Simulation summary

crystal & space group & theory & remark & atomic volume [Å³ per atom] & measured \\
\hline
PbGeSi & #8 & DFT (LDA) & - & 26.7 & - \\
CsCl-type cobalt monosilicide & #221 & DFT-PBEsol & - & 10.4 & - \\
SrMg₂CO & #156 & DFT-PBEsol & - & 15.5 & - \\
LiMoC2 & R-3m & DFT-r2SCAN & - & 10.6 & - \\
Ti-Mo-Co compound TiMoCo & #46 & DFT-r2SCAN & - & 14.0 & - \\
SnSSe & #12 & PBE+D3(BJ) & - & 24.2 & - \\
Li2ScBiS4 & C2/m & PET-OMat-S+D3(BJ) (machine-learned potential) & - & 18.8 & - \\
Mo2C & P-3m1 & PET-MAD-S 1.6 (machine-learned potential) & - & 12.6 & - \\
rhombohedral boron nitride & - & rVV10 & - & 9.1 & BN (F-43m): volume = 5.91 Å³/atom (diffraction) \\
Si2GeC & P-4m2 & GFN1-xTB (tight binding) & - & 16.3 & - \\
SnGeSi₂O₈ & #47 & DFT-PBEsol & - & 9.4 & - \\
LiNiOS & P3m1 & PET-OMat-S (machine-learned potential) & doubtful: it relaxed to a cell whose proportions differ from the given one's by over 8% & 11.8 & - \\
NiPdMn2 & I4/mmm & DFT-PBEsol & not the ground state & 13.2 & - \\
Sc-Cu-Al compound Sc₂CuAl & #225 & SevenNet-l3i5 (machine-learned potential) & - & 18.7 & - \\
Sn₄PbS₃Te₂ & #160 & DFT-PBE & - & 28.5 & - \\
Ta3Nb3CP5 & R32 & DFT-PBE & - & 18.5 & - \\
Au2GaSn2Sb & P-4m2 & PET-OMat-S (machine-learned potential) & - & 24.9 & - \\
galena (PbS) & Fm-3m & DFT-r2SCAN & - & 26.5 & volume = 25.98 Å³/atom (200 K, diffraction) \\
chalcopyrite-type zinc tin diphosphide & - & PET-OMat-S (machine-learned potential) & - & 23.2 & - \\
calcium lead titanium oxide (CaPbTi₂O₆) & #121 & SevenNet-l3i5+D3(BJ) (machine-learned potential) & - & 11.7 & - \\
Mn-Au compound Mn₂Au₅ & #12 & PET-OMat-S (machine-learned potential) & - & 17.0 & volume = 16.67 Å³/atom (diffraction) \\
Sn3MgO4 & P-1 & MACE-MPA-0 (machine-learned potential) & - & 18.8 & - \\
Te₇Se₅ & #1 & r2SCAN+D3(BJ)-ATM & doubtful: it relaxed to a cell whose proportions differ from the given one's by over 8% & 31.8 & - \\
HfZr₃Si₂N₈ & #6 & DFT-PBE & - & 14.6 & - \\